Calculated properties

- Ni₁₁Fe₄Mn (Cm): MACE-MPA-0 (machine-learned potential) E_f -0.06 eV/atom
- SnSi₂O₆ (C222): mBJ theoretical band gap E_g 5.85 eV
- MoWS₂Se₂ (P6̄m2), +2.4% equibiaxial strain in (0001): PBE0 theoretical band gap E_g 1.25 eV [measured: MoWS2Se2 (alloy, P63/mmc): optical gap 1.74 eV (nanostructure, UV-Vis absorbance)]
- ordered In₀.₅Ga₀.₅N (Cm), -1.5% axial strain in the [001] direction: PET-MAD-S 1.6 (machine-learned potential) average volume per atom 13.3 A^3/atom